DFT results

C<sub>8</sub>H<sub>4</sub>N<sub>2</sub> (P2<sub>1</sub>/c, No. 14) was studied in DFT (LDA), where its computed smallest direct gap equals 3.321 eV.
Within DFT (PBEsol), Mg<sub>2</sub>Hg<sub>2</sub>S<sub>3</sub>Se (Cmm2, No. 35) (remark: without LO-TO splitting) is found to have a highest zone-center phonon of 343 cm-1.
Within PET-OMat-S (machine-learned potential), Ruddlesden-Popper Sr2TiO4 (I4/mmm) (+4.5% uniaxial strain along [110], other dimensions held) is found to have an energy relative to the unstrained cell of 17.88 meV/atom and a uniaxial stress, positive in tension of 8.707 GPa.
Within DFT (r2SCAN), CsLaCdS<sub>3</sub> (Cmcm, No. 63) (remark: doubtful) is found to have a hole mass (harmonic mean over directions) of 1.196 m_e.
Within DFT (LDA), MnAu (P4/mmm, No. 123) (keeping the MnPd lattice) is found to have a magnetic moment of 0.00 μB/atom.
Within GLLB-SC, InAl<sub>7</sub>As<sub>7</sub>P (Cm, No. 8) (P = 8 GPa) (remark: doubtful) is found to have an electron effective mass of 0.32 m_e.
Within PET-OMAD-S (machine-learned potential), Mn<sub>2</sub>Hf<sub>3</sub>Si<sub>4</sub> (C2/m, No. 12) ((001) biaxial strain, ε<sub>∥</sub> = +2.25%, ε<sub>⊥</sub> = 0) is found to have an energy relative to the unstrained cell of 17.62 meV/atom and a mean in-plane stress, positive in tension of 7.953 GPa.
Within DFT (r2SCAN), C<sub>13</sub>H<sub>11</sub>Br<sub>2</sub>N<sub>2</sub>Sb (Cm, No. 8) (P = 2 GPa) (remark: without LO-TO splitting) is found to have a highest zone-center phonon of 3214 cm-1.
Within BEEF-vdW, IrMn (P4/mmm, No. 123) (+2.4% [110]/[001] shear strain) is found to have a magnetic moment of 0.00 μB/atom.
In the lab, TiTe2 (hexagonal, P-3m1) shows a density of 6.34 g/cm³. titanium ditelluride (P6<sub>3</sub>mc, No. 186) was studied in r2SCAN+rVV10, where its lattice constant a equals 3.778 Å, its lattice constant c equals 13.57 Å, its density equals 6.000 g/cm³ and its mean distance to the nearest neighbour equals 2.769 Å.
Measurements on unstrained Ba3NiNb2O9 (P-3m1) find a saturation moment per atom of 0.1467 μB (polycrystal, in a saturating field, 1.4 K, high-field DC magnetization). barium nickel niobate (P-3m1, No. 164) (uniaxially strained by -2.25% along [11-20]) was studied in hybrid DFT (HSE06), where its magnetic moment equals 0.13 μB/atom.
Ta<sub>2</sub>Nb<sub>4</sub>As<sub>3</sub>Bi<sub>3</sub> (Cm, No. 8) was studied in SOGGA, where its computed band gap equals 0.00 eV.
Mg<sub>3</sub>Al<sub>2</sub>P<sub>4</sub> (C2/c, No. 15) (P = 1.5 GPa) was studied in hybrid DFT (HSE06), where its longest distance from Al to its first shell of neighbours equals 2.387 Å and its change in volume equals -2.853 %.
La<sub>5</sub>ScP<sub>6</sub> (C2/m, No. 12) was studied in PET-OMAD-S (machine-learned potential), where its lowest optical phonon at the zone centre (negative if imaginary) equals 76.50 cm⁻¹.
Within SCAN+rVV10, germane (I-43m, No. 217) is found to have a volume of 13.8 Å³/atom.
NbRu<sub>5</sub>PtAl<sub>5</sub> (I-4m2, No. 119) was studied in hybrid DFT (HSE06), where its elastic constant C33 equals 422.8 GPa, its elastic constant C44 equals 122.0 GPa, its Poisson's ratio (Hill average) equals 0.263, its longitudinal speed of sound in a polycrystal equals 6.600 km/s, its transverse speed of sound in a polycrystal equals 3.740 km/s and its elastic Debye temperature equals 518.2 K.
CdZn4O5 (I4/mmm) (-1% biaxial strain in the (001) plane) was studied in MACE-MPA-0 (machine-learned potential), where its volume equals 10.9 Å³/atom.
V<sub>3</sub>NiO<sub>8</sub> (Cm, No. 8) was studied in r2SCAN+rVV10, where its density of states within about 0.4 eV of the Fermi level equals 0.192 states/eV per atom, its spin polarisation near the Fermi level equals 97.68 % and its largest spin moment on one atom equals 1.449 μB.
Within PET-OMat-S (machine-learned potential), Hf6AlGaN (F-43m) is found to have a shear modulus (Hill average) of 49.20 GPa, a Young's modulus (Hill average) of 131.3 GPa, an elastic constant C11 of 171.4 GPa, an elastic constant C12 of 112.2 GPa, an elastic constant C44 of 69.15 GPa and a Poisson's ratio (Hill average) of 0.334.
CaMn2Sb2 (P-3m1) was studied in DFT (PBEsol) (remark: not the ground state), where its density equals 5.683 g/cm³, its mean distance to the nearest neighbour equals 2.702 Å and its mean distance from the Sb site to its 4 nearest neighbours equals 2.609 Å.
Mg<sub>4</sub>Sn<sub>2</sub>S<sub>3</sub>Te<sub>3</sub> (P3m1, No. 156) was studied in B1WC, where its computed band gap equals 0.63 eV.
Within MS2, HfMnPt2 (P4/mmm) (remark: doubtful: it includes the strain energy of another functional's geometry) is found to have a formation energy of -0.82 eV/atom.
Within RPA@r2SCAN, MgTiIrAl (F-43m) is found to have a formation energy of -0.66 eV/atom.
Ti3Co2RuSi3 (Amm2) was studied in DFT (PBEsol), where its reflectance at 589 nm equals 59.27 %, its refractive index at 589 nm equals 3.606, its refractive index at 193 nm equals 1.843 and its extinction coefficient at 193 nm equals 1.999.